First-principles data

RPBE run on Fe4Pt3Pd (space group Cmmm, #65), (010) biaxial strain, ε = +1% finished: DOS near E_F (about ±0.2 eV) = 0.665 states/eV per atom, DOS spin polarization near E_F = -46.38 %, largest atomic spin magnetic moment = 2.966 μ_B
MACE-MPA-0 (machine-learned potential) run on MoPb2 (space group P6222) finished: cell volume per atom = 22.6 Å^3/atom
PBE run on NaGaSi2O6 clinopyroxene, +2.25% uniaxial deformation along [010] finished: maximum distance from Ga to its first-shell neighbors = 2.153 Å, mean transverse normal strain = -0.503 %
HSE06@PBE run on calcite-type InBO3 (space group R-3c), -1.5% biaxial strain in the (0001) plane, other dimensions held finished: calculated energy gap = 4.96 eV [expt.: unstrained InBO3 (R-3c): band gap = 5.4 eV (powder)]
PBE run on Al2PBi (space group R-3m, #166), (0001) biaxial strain, ε = -1.2% finished: calculated energy gap = 0.00 eV
r2SCAN run on Cd3ZnSe4 (space group Pm), +2.4% uniaxial strain along [100] finished: reciprocal of the direction-averaged inverse hole effective mass = 0.286 m_e, elastic strain energy = 3.217 meV atom⁻¹, uniaxial tensile stress (negative in compression) = 1.686 GPa
SCAN run on B2 MnPd (space group Pm-3m, #221), (001) biaxial strain, ε = +1% finished: total magnetic moment per atom = 0.00 μB/atom
PBEsol run on Fe6PtNi (space group P4/mmm, #123), -0.75% uniaxial deformation along [110] finished: cell volume per atom = 11.8 Å^3/atom
r²SCAN+D3(BJ) run on Bi2S3 (space group R-3m), -0.75% biaxial strain in the (0001) plane finished: strain perpendicular to the (0001) plane = 0.798 %
PBE run on K (space group Fm-3m) finished: DOS near E_F (about ±0.2 eV) = 0.654 states/eV per atom, average electron speed at the Fermi level = 8.961 10⁵ m/s, C11 = 4.42 GPa, C12 = 8.05 GPa, C44 = 5.03 GPa
PBEsol run on VHf2S3Se3 (space group P3m1, #156) finished: total magnetic moment per atom = 0.11 μB/atom
PBE run on ZnAl2O4 (space group Pnma, #62) finished: cell volume per atom = 9.7 Å^3/atom [expt.: ZnAl2O4 (Fd-3m): volume = 9.44 Å³/atom (diffraction)]
PBEsol run on ordered CGe0.5Si2.5 (space group Cm, #8) finished: average C-site bond length (4 nearest neighbors) = 1.910 Å
PBEsol run on Cd5ZnS6 (space group P3m1, #156), (0001) biaxial strain, ε = +1% finished: cell volume per atom = 24.0 Å^3/atom
r²SCAN+rVV10 run on As4Sb2STe8 (space group C2/m, #12) finished: crystal density = 6.106 g cm⁻³, avg. NN distance r_NN = 2.845 Å, a-axis lattice constant = 20.07 Å, b lattice parameter = 4.073 Å, lattice parameter c = 13.80 Å, interaxial angle β in the conventional cell = 129.7 degrees
PBE0@PBE run on Mg2ZnO3 (space group C2/m, #12), (001) biaxial strain, ε = -3% finished: calculated direct band gap = 5.858 eV
LAK run on alpha-quartz SiO2 (space group P3221), -0.5% biaxial strain in the (0001) plane (remark: doubtful) finished: reciprocal of the direction-averaged inverse hole effective mass = 3.273 m_e
HSE06 run on PbO, sheet, on the lattice of SnO finished: conduction band minimum below the vacuum level = 1.61 eV
PBEsol run on LuPb2TaO6 (space group R3, #146) (remark: without LO-TO splitting) finished: highest Γ-point phonon frequency = 740 cm⁻¹
PBEsol run on K4AgAuSbAs (space group Cm, #8), (001) biaxial strain, ε = +1.5% finished: calculated energy gap = 1.05 eV
PBEsol+D3(BJ) run on Cs2HgCl4 (space group P21), -1.6% biaxial strain in the (010) plane (remark: doubtful: it relaxed to a cell whose proportions differ from the given one's by over 8%) finished: CBM effective mass = 0.49 m_e
r²SCAN+rVV10 run on ordered Zr0.5Ti0.5Si0.5Ge0.5 (space group Pmm2, #25) finished: DOS near E_F (about ±0.2 eV) = 0.430 states/eV per atom
optB88-vdW run on Rb2NaSbCl6 (space group Fm-3m) finished: reciprocal of the direction-averaged inverse hole effective mass = 2.173 m_e
PBEsol+D3(BJ) run on tetragonal SiS2 finished: calculated direct band gap = 2.387 eV